DFT results

BaSrPH (P63mc) by rev-vdW-DF2 → calculated band-gap energy 1.78 eV
IrLiIn2 (Fm-3m), on the lattice of IrRhIn2 by r2SCAN meta-GGA → electron-phonon coupling constant λ 0.387, electron mean free path at 300 K 12.52 nm
PtNiSi₂ (P4mm) by HSE06 hybrid DFT (remark: doubtful: it includes the strain energy of another functional's geometry) → heat of formation -0.57 eV/atom
ordered Zr₀.₅Ti₀.₅Zn₅ (C2/m) by rVV10 (remark: doubtful: it includes the strain energy of another functional's geometry) → heat of formation -0.13 eV/atom
ZnTlAlSe₃Te (P1), (001) in-plane biaxial strain of -1.5% by DFT (PBEsol) → min. optical phonon freq. at Γ (imag. as negative) 53.38 cm⁻¹
CdFeSn (P4/nmm) by r2SCAN+rVV10 → calculated density 8.015 g/cm3, mean nearest-neighbour distance 2.769 Å, a 4.312 Å, c lattice constant 6.395 Å, average nearest-neighbor distance at the 12-coordinate Fe site 2.876 Å
Bi₄O₇ (P1̄), (001) in-plane biaxial strain of +1% by r2SCAN meta-GGA → a 6.835 Å, cell parameter along the b axis 7.080 Å, c lattice constant 7.781 Å, calculated density 9.032 g/cm3, mean nearest-neighbour distance 2.129 Å, shortest O–neighbor distance in the first coordination shell 2.066 Å [experiment: Bi4O7 (P-1): a = 6.725, b = 6.995, c = 7.796 Å (295 K, synchrotron and neutron powder diffraction, on the paper's own axes)]
Mn₃VSe₈ (P3̄m1) by PBEsol+DMFT → calculated band-gap energy 0.00 eV
Y₅LaN₆ (C2/m) by HSE06 hybrid DFT → calculated minimum vertical band gap 1.296 eV
Au2CdSiS3Te (Cm) by DFT-LDA (remark: doubtful: it includes the strain energy of another functional's geometry) → heat of formation -0.25 eV/atom
W2CrSe4Te2 (P3m1), -3.6% uniaxial strain along [0001] by r2SCAN+rVV10 (remark: not the ground state; doubtful) → V/N 21.7 Å3/atom
CaAgAsO₄ (I4̄) by DFT (PBEsol) → effective mass of electrons 0.49 m_e
LiMgH₃ (R3c), +1.5% [112̄0]/[11̄00] shear strain by r2SCAN meta-GGA → strain energy per atom 0.230 meV per atom, τ_shear 0.525 GPa
ZnIn2O4 (Cmcm) by r2SCAN meta-GGA → calculated band-gap energy 1.37 eV
ordered Ba₀.₅Ca₀.₅Sr₂InO (I4/mmm), +1.12% [001]/[100] shear strain by r2SCAN meta-GGA → DOS within ~0.2 eV of EF 0.729 states/eV per atom, strain energy per atom 0.391 meV per atom, τ_shear 0.399 GPa
YAl₃Hf₂N₄ (Cm) by r2SCAN+D3(BJ) → V/N 12.8 Å3/atom